Simulation summary

MoGeSi (Pmn2_1), neutral germanium vacancy (VGe) (8-fold site), 24-site supercell, all Δμ = 0 relative to the elemental phases
functional: DFT-r2SCAN
remark: doubtful: it includes the strain energy of another functional's geometry
E_f: 2.94 eV

rock-salt ZrC (Fm-3m), (001) surface, 7.0 Å film
functional: DFT-PBEsol
WF: 3.87 eV
experiment: ZrC (Fm-3m): work function 3.8 eV

HfSeTe (P3m1)
functional: DFT (LDA)
DOS near E_F (about ±0.2 eV): 0.234 states/eV per atom
Fermi-surface average of v_F: 4.291 10⁵ m/s

NbTiHfN3 (Imm2), neutral hafnium vacancy (VHf), 30 atoms per supercell
functional: DFT-PBEsol
DOS near E_F (about ±0.4 eV): 0.357 states/eV per atom

layered hexagonal aluminum nitride (0001) (P6_3/mmc), 10.5 Å thick film
functional: HSE06@PBE
computed minimum vertical band gap: 4.610 eV
experiment: AlN (F-43m): smallest direct gap 5.93 eV (film, spectroscopic ellipsometry)

Ba2SrCo3O6 (C2)
functional: DFT-HSE06
highest spin magnetic moment among all atomic sites: 2.338 μB

HfTiS2Se2 (P2/m), sheet, 2 layers
functional: PBE+D3(BJ)
WF: 5.46 eV

CuCo (10-10) (P6_3/mmc), 6.4 Å thick film
functional: DFT-PBEsol
surface formation energy: 2.07 J/m²

Bi3Se4 (R-3m)
functional: PBE+D3(BJ)
a-axis lattice constant: 4.322 Å
unit cell dimension c: 36.76 Å
experiment: a = 4.29, c = 41.1 Å

Al2Se3 (aluminum selenide) (Cc), tellurium substituting for selenium (TeSe) (site 1 of 3), 1 of 18 replaced
functional: PBE+D3(BJ)
computed max. energy gap near E_F: 1.507 eV
computed energy separation between the highest filled and lowest empty states: 1.507 eV
experiment: undoped Al2Se3 (Cc): band gap 3.1 eV

ordered In0.5Ga0.5Sb (11-20) (P3m1), 4.5 Å thick film
functional: DFT (LDA)
computed band gap: 1.24 eV
experiment: bulk In0.5Ga0.5Sb (alloy, F-43m): band gap 0.43 eV

MnSe (manganese selenide) (C2/m), neutral interstitial nitrogen (N(i)), (11-20)-oriented, in-plane biaxial strain of +2%, supercell size 36 atoms
functional: DFT-PBEsol
maximum atomic displacement in the host lattice: 0.865 Å

CrO3 (Ama2), N substituting for O (site 2 of 3), 1 in 24
functional: DFT (LDA)
remark: doubtful: it includes the strain energy of another functional's geometry
ΔE_sub: 4.22 eV

GaIn5TeSe5, two-dimensional (2D) nanosheet
functional: PBE+rVV10L
remark: doubtful: it includes the strain energy of another functional's geometry
mixing energy relative to isostructural In5GaSe6 and In5GaTe6 sheets: 6.353 meV per atom

B2 HgLi, lead substituting for mercury (PbHg), 1 of 16 replaced
functional: DFT-r2SCAN
a-axis lattice constant: 3.313 Å
mean dopant-site bond length (CN = 8): 2.911 Å
change in cell volume per atom: 1.869 %

ordered MoS1.5Te0.5 (P3m1), neutral sulfur vacancy (VS) (site 2 of 3), 24 atoms per supercell
functional: r²SCAN+rVV10
remark: doubtful
net spin magnetisation per cell: 0.125 μB
highest spin magnetic moment among all atomic sites: 0.038 μB

AlGaTeSe, sheet
functional: PBEsol+D3(BJ)
remark: doubtful
IP: 5.09 eV

WSTe (P-3m1), neutral tellurium vacancy (VTe), -2.25% biaxial strain in the (0001) plane of the ordered structure, 24-atom supercell
functional: PBE+D3(BJ)
mean radial shift ⟨Δr⟩ of the defect's first neighbours (negative if inward): -0.096 Å
maximum atomic displacement in the host lattice: 0.126 Å

diamond-cubic germanium (Fd-3m), neutral lattice vacancy (VGe), 32 atoms per supercell
functional: DFT-PBE
mean radial shift ⟨Δr⟩ of the defect's first neighbours (negative if inward): -0.208 Å
maximum atomic displacement in the host lattice: 0.208 Å

Li7Mg (Im-3m)
functional: PET-MAD-S 1.6 (machine-learned potential)
isotropic shear modulus μ (Hill approximation): 5.42 GPa
E_VRH: 14.40 GPa
elastic stiffness c11: 15.72 GPa
elastic stiffness c12: 13.01 GPa
elastic stiffness c44: 12.33 GPa
highest Γ-point phonon frequency of the simulation cell: 315.6 cm-1

ZnSiO3 (zinc metasilicate) (R32)
functional: DFT-PBE
CBM effective mass: 0.30 m0

ordered CdCl1.5Br0.5 (P3m1)
functional: PBE+D3(BJ)
a-axis lattice constant: 3.892 Å
unit cell dimension c: 11.90 Å
density ρ: 4.371 g/cm^3
mean nearest-neighbour distance: 2.680 Å
average distance between Cd and its 6 nearest neighbours: 2.689 Å

Be2BrCl3 (Cm)
functional: PBEsol+D3
volume per atom: 21.9 A^3/atom

Ca2CuO3 (dicalcium cuprate) (Immm), (010) surface plane, 7.6 Å thick film
functional: DFT-PBEsol
EA: 3.49 eV

AlGaIn4P6 (P1), neutral indium vacancy (VIn) (site 2 of 4), 36-site supercell, all Δμ = 0 relative to the elemental phases
functional: DFT-r2SCAN
remark: doubtful: it includes the strain energy of another functional's geometry
E_f: 4.59 eV

Sn2AuCuMg2 (P-4m2)
functional: DFT-PBE
remark: doubtful
mixing enthalpy with respect to F-43m MgCuSn and F-43m MgAuSn: -3.251 meV per atom

TaNbAsP (Imm2), (010) surface, 5.1 Å film
functional: DFT-r2SCAN
remark: doubtful: it includes the strain energy of another functional's geometry
surface formation energy: 2.68 J/m²

NaCl-type tin antimonide, neutral interstitial hydrogen (H(i)), 32-atom simulation cell, Sb-rich chemical potentials
functional: PET-OMAD-S (machine-learned potential)
E_f: 0.81 eV

SnF2 (stannous fluoride) (Fm-3m), (111) surface plane, 16.7 Å thick film
functional: DFT-PBEsol
surface formation energy: 0.12 J/m²

alpha-molybdenum diboride (11-20), 7.5 Å thick film
functional: DFT-r2SCAN
computed band gap: 0.00 eV
experiment: bulk MoB2 (hexagonal, P6/mmm): band gap 0 eV (metallic, no gap)

MgLu2S4 (Fd-3m)
functional: DFT-PBE
remark: doubtful: it includes the strain energy of another functional's geometry
heat of formation: -1.90 eV/atom

low cristobalite (silica), (001) surface plane, 10.7 Å thick film
functional: DFT-PBE
mean nearest-neighbour distance: 1.611 Å
height difference between the highest and lowest nuclei in the film: 9.880 Å
minimum nearest-neighbour distance: 1.533 Å